First-principles data

formula  symmetry  case  functional  remark  result  observed
Nb₂TiBaO₈  P3̄m1, No. 164  ε_[112̄0] = -1.5%, uniaxial  PET-OMat-S+D3(BJ) (machine-learned potential)  -  strain energy per atom 0.960 meV per atom; uniaxial tensile stress (negative in compression) -1.183 GPa  -
V₂Nb₄CN₅  P3m1, No. 156  -  DFT-PBEsol  -  electronic DOS in a window of about ±0.4 eV centered on the Fermi energy 0.362 states/eV per atom; GH 190.3 GPa; isotropic Young's modulus in the Voigt–Reuss–Hill (VRH) scheme 479.0 GPa; elastic tensor component C11 593.2 GPa; elastic tensor component C12 203.2 GPa; elastic tensor component C13 178.5 GPa  -
AuCo₂Fe₂Ti  Imm2, No. 44  ε_biax = +2% in the (001) plane, all other strains zero  CHGNet 0.3.0 (machine-learned potential)  -  lowest zone-center optical phonon frequency (negative if imaginary) -65.68 cm⁻¹  -
SnPtZr  F4̄3m, No. 216  -  DSH  -  calculated minimum direct energy gap 1.798 eV  -
TaAl  Immm  -  optB88-vdW  -  volume per atom 17.5 Å³/atom  -
SnCs₂P₂  Ibam, No. 72  -  hybrid DFT (HSE06)  -  polycrystalline shear wave velocity 1.392 km/s; Debye temperature ΘD from the average sound velocity 138.2 K  -
InAlN2  I-42d  -0.5% uniaxial strain along [001]  vdW-DF-cx  -  volume per atom 12.9 Å³/atom  -
GaAlSrB₂O₇  R3, No. 146  -  DFT-PBEsol  doubtful: the cell and its end members may not have kept one structure  ΔH_mix relative to SrGa₂B₂O₇ (R32) and SrAl₂B₂O₇ (R32) -1.750 meV per atom  -
MoN₂  P6̄m2, No. 187  biaxially strained by +1.5% in the (0001) plane  DFT (LDA)  -  calculated band-gap energy 0.90 eV  -
TiSe₂  P2₁/c, No. 14  -  GAM  -  volume per atom 22.7 Å³/atom  TiSe2 (P-3m1): volume 21.60 Å³/atom (diffraction)
LaSb2O4I  P4/mmm  -  hybrid DFT (HSE06)  -  calculated band-gap energy 1.32 eV  -
In₂SnTe₄  R3̄m, No. 166  -  MGGAC  -  electronic DOS in a window of about ±0.2 eV centered on the Fermi energy 0.190 states/eV per atom  -
NbMg₄PN₆  Cm, No. 8  -  DFT (r2SCAN)  -  static dielectric constant κ 9.6  -
Zn₂HgCdSe₄  P3m1, No. 156  -  PET-OMAD-S+D3(BJ) (machine-learned potential)  -  formation energy -0.42 eV/atom  -
GaSr₂PO₆  Fm3̄m, No. 225  -  DFT (r2SCAN)  -  calculated band-gap energy 1.79 eV  -
GaCo₇  Fm3̄m, No. 225  -  HSE12  doubtful: the cell isn't fully relaxed  volume per atom 12.3 Å³/atom  -